PBEsol predicts that Ru2CoSn (space group Fm-3m, #225) has a computed energy band gap of 0.00 eV.
PBEsol predicts that K3In3Bi2 (space group P-6m2) (on the lattice of K3Ag3Bi2) has a near-Fermi-level density of states (DOS, window half-width ≈ 0.2 eV) of 0.494 states/eV per atom.
optB88-vdW predicts that CdZnSeTe (space group R3m, #160) (remark: without LO-TO splitting) has a top zone-centre optical mode of 204 cm-1.
SevenNet-l3i5 (machine-learned potential) predicts that Fe3Co2Pd5 (space group C2/m, #12) has a Hill shear modulus of 61.06 GPa, an isotropic Young's modulus in the Voigt–Reuss–Hill (VRH) scheme of 163.7 GPa, a Hill-averaged Poisson ratio of 0.341, a longitudinal sound velocity v_l (polycrystalline) of 5.046 km/s, a transverse sound velocity v_t of the polycrystalline aggregate of 2.482 km/s and a Θ_D (elastic) of 346.8 K.
LDA gives H2InFeO4 (space group Pm, #6) a magnetization M of 0.00 μ_B/atom.
MACE-MPA-0 (machine-learned potential) gives Bi2TiAlO6 (space group P4/mmm, #123) a cell volume per atom of 11.8 Å³/atom.
PBEsol predicts that lautite (CuAsS) (space group Pnma) has a near-Fermi-level density of states (DOS, window half-width ≈ 0.4 eV) of 0.111 states/eV per atom.
vdW-DF-cx predicts that CsLiCu2Cl6 (space group I-4m2) (at 1.5 GPa) (remark: doubtful) has a near-Fermi-level density of states (DOS, window half-width ≈ 0.2 eV) of 0.308 states/eV per atom.
PBEsol predicts that MnFe2Pd4Co5 (space group Pmm2, #25) has a cell volume per atom of 12.3 Å³/atom.
SevenNet-l3i5 (machine-learned potential) predicts that LaBiFe2O6 (space group R32) has a lowest zone-center optical phonon frequency (negative if imaginary) of -105.2 cm-1.
PBE+D3(BJ) gives HfZrBr8 (space group P2, #3) a computed lowest direct bandgap of 2.815 eV.
MACE-MPA-0 (machine-learned potential) gives NiAs-type PtSb (space group P63/mmc, #194) a bulk elastic modulus of 120 GPa.
PET-OMat-S (machine-learned potential) predicts that Ta2NbGe6 (space group C222, #21) has a cell volume per atom of 16.5 Å³/atom.
PET-OMat-S (machine-learned potential) gives Ge9Si (space group I-4m2, #119) (biaxially strained by -2.4% in the (001) plane) a cell volume per atom of 22.8 Å³/atom.
PBE+D3(BJ) gives CsCl-type rubidium bromide a cell volume per atom of 34.7 Å³/atom. As measured, RbBr (Fm-3m) has a volume of 40.65 Å³/atom (diffraction).
r2SCAN gives SrMgSe2 (space group P4/mmm, #123) a cell volume per atom of 26.4 Å³/atom.